How well do first-principles methods describe zinc-blende CuCl?

C11
- calculated, PBE+U: 50.18 GPa
- calculated, r2SCAN+D3: 66.9 GPa
- calculated, RPBE: 45.9 GPa
- calculated, r2SCANh: 61.8 GPa
- calculated, r2SCAN: 64 GPa
- calculated, PBE0: 54.9 GPa
- calculated, PBEsol: 70.46 GPa
- calculated, LDA: 83.7 GPa
- calculated, optB86b-vdW: 61.9 GPa
- calculated, AM05: 66.8 GPa
- calculated, HSE06: 54.3 GPa
- calculated, PBE: 57.05 GPa
- calculated, BEEF-vdW: 47.1 GPa
- calculated, BLYP: 48.7 GPa
- lab: 45.4 GPa (sphalerite)
- lab: 47 GPa (sphalerite, 300 K)
- lab: 45.5 GPa (cubic)

Poisson's ratio
- calculated, vdW-DF3-opt2: 0.431
- calculated, HSE06+D3: 0.42
- calculated, rSCAN: 0.429
- calculated, PBE0: 0.389
- calculated, r2SCAN+D3: 0.434
- calculated, PBE: 0.402
- calculated, BLYP: 0.363
- calculated, PW91: 0.402
- calculated, revPBE+D3: 0.451
- calculated, LDA: 0.427
- calculated, r2SCAN0: 0.411
- calculated, r2SCAN: 0.423
- calculated, HSE06: 0.387
- calculated, rev-vdW-DF2: 0.427
- lab: 0.396 (zincblende, Hill average from single-crystal stiffnesses, ultrasonic pulse)

Density
- calculated, PBE: 4.116 g/cm³
- calculated, SCAN: 4.31 g/cm³
- calculated, PBEsol: 4.428 g/cm³
- calculated, r2SCAN+U: 4.28 g/cm³
- calculated, optB86b-vdW: 4.26 g/cm³
- calculated, PBE+D3(BJ): 4.283 g/cm³
- calculated, r2SCAN: 4.28 g/cm³
- calculated, HSE06: 4.07 g/cm³
- calculated, r2SCAN+rVV10: 4.36 g/cm³
- lab: 4.14 g/cm³ (cubic, 298 K)
- lab: 4.1 g/cm³
- lab: 4.136 g/cm³ (nantokite, 298 K)

Young's modulus
- calculated, r2SCAN: 26.3 GPa
- calculated, rSCAN: 24.75 GPa
- calculated, PBE: 29.01 GPa
- calculated, HSE06: 31.3 GPa
- calculated, BEEF-vdW: 20.7 GPa
- calculated, AM05: 35.1 GPa
- calculated, PBE0: 31.2 GPa
- calculated, MS2: 22.9 GPa
- calculated, PBEsol: 29.09 GPa
- calculated, r2SCAN+D3: 23.9 GPa
- calculated, rev-vdW-DF2: 18.68 GPa
- calculated, MACE-MPA-0 (machine-learned potential): 25.85 GPa
- calculated, PBE+U: 33.31 GPa
- calculated, HSE06+D3: 26.4 GPa
- lab: 24.8 GPa

Debye temperature
- calculated, PET-OMAD-S+D3(BJ) (machine-learned potential): 159.6 K
- calculated, rev-vdW-DF2: 156.2 K
- calculated, rSCAN: 179.7 K
- calculated, MACE-MPA-0 (machine-learned potential): 186.9 K
- calculated, PET-OMat-S (machine-learned potential): 192.2 K
- calculated, LDA: 180.7 K
- calculated, PBE: 197.3 K
- calculated, SevenNet-0 (machine-learned potential): 212.4 K
- calculated, PBE+U: 213.4 K
- calculated, PBEsol: 194.3 K
- calculated, PET-MAD-S 1.6 (machine-learned potential): 192 K
- calculated, revTPSS: 141.2 K
- calculated, r2SCAN: 186 K
- calculated, PW91: 198.6 K
- lab: 179 K

Electronic dielectric constant
- calculated, LDA: 5.63
- calculated, r2SCAN+D3: 4.53
- calculated, HSEsol: 3.87
- calculated, PBE: 5.27
- calculated, PBE+D3: 5.22
- calculated, revPBE+D3: 5
- calculated, HSE06+D3: 3.78
- calculated, PBEsol: 5.59
- calculated, r2SCAN: 4.5
- calculated, BLYP: 5.08
- calculated, PBE0: 3.63
- calculated, r2SCAN, on the r2SCAN+rVV10 structure: 4.53
- calculated, HSE06: 3.67
- calculated, r2SCAN with independent particles and HSE06's gap, on the r2SCAN structure: 4.02
- lab: 3.57 (zincblende)
- lab: 3.61 (sphalerite)
- lab: 3.7
- lab: 3.74

Cohesive energy
- calculated, r2SCAN: 3.15 eV/atom
- calculated, r2SCAN+rVV10: 3.3 eV/atom
- calculated, the RPA on formation and cohesion (on PBEsol's orbitals): 2.71 eV/atom
- calculated, AFQMC on cohesion (with the RPA's size correction): 3.16 eV/atom
- calculated, the RPA on formation and cohesion (on r2SCAN's orbitals): 2.84 eV/atom
- lab: 3.16 eV per atom (heats of formation)

Lattice constant a
- calculated, PBE: 5.426 Å
- calculated, SCAN: 5.346 Å
- calculated, r2SCAN-L: 5.372 Å
- calculated, vdW-DF-cx: 5.326 Å
- calculated, PBEsol: 5.295 Å
- calculated, HSE06: 5.447 Å
- calculated, PBE0: 5.441 Å
- calculated, revTPSS: 5.37 Å
- calculated, r2SCAN: 5.358 Å
- calculated, AM05: 5.324 Å
- calculated, LDA: 5.208 Å
- calculated, vdW-DF2: 5.613 Å
- calculated, PBE+D3(BJ): 5.355 Å
- calculated, r2SCAN+rVV10: 5.324 Å
- lab: 5.41 Å (cF8)
- lab: 5.416 Å (nantokite)

Shear modulus
- calculated, PBEsol: 10.23 GPa
- calculated, LDA: 8.91 GPa
- calculated, AM05: 12.6 GPa
- calculated, HSE06: 11.3 GPa
- calculated, PW91: 10.52 GPa
- calculated, PBE: 10.35 GPa
- calculated, PET-OMat-S (machine-learned potential): 9.87 GPa
- calculated, vdW-DF3-opt2: 8.01 GPa
- calculated, BEEF-vdW: 7.33 GPa
- calculated, r2SCAN+D3: 8.33 GPa
- calculated, MACE-MPA-0 (machine-learned potential): 9.35 GPa
- calculated, PBE0: 11.2 GPa
- calculated, r2SCAN: 9.23 GPa
- calculated, PET-OMAD-S+D3(BJ) (machine-learned potential): 6.96 GPa
- lab: 8.9 GPa

TO phonon
- calculated, RPBE: 98 cm⁻¹
- calculated, r2SCAN+D4: 164 cm⁻¹
- calculated, PBEsol: 168 cm⁻¹
- calculated, LAK: 120 cm⁻¹
- calculated, PBE: 132 cm⁻¹
- calculated, LDA: 190 cm⁻¹
- calculated, BLYP: 101 cm⁻¹
- calculated, AM05: 154 cm⁻¹
- calculated, r2SCAN: 156 cm⁻¹
- calculated, PBE0: 147 cm⁻¹
- calculated, optB86b-vdW: 151 cm⁻¹
- calculated, MS2: 148 cm⁻¹
- calculated, HSE06: 146 cm⁻¹
- calculated, rVV10: 137 cm⁻¹
- lab: 172 cm⁻¹ (zincblende)
- lab: 166 cm⁻¹ (zinc blende, 190 K, Raman)
- lab: 20.2 meV, or 163 cm⁻¹ (zincblende, 4 K)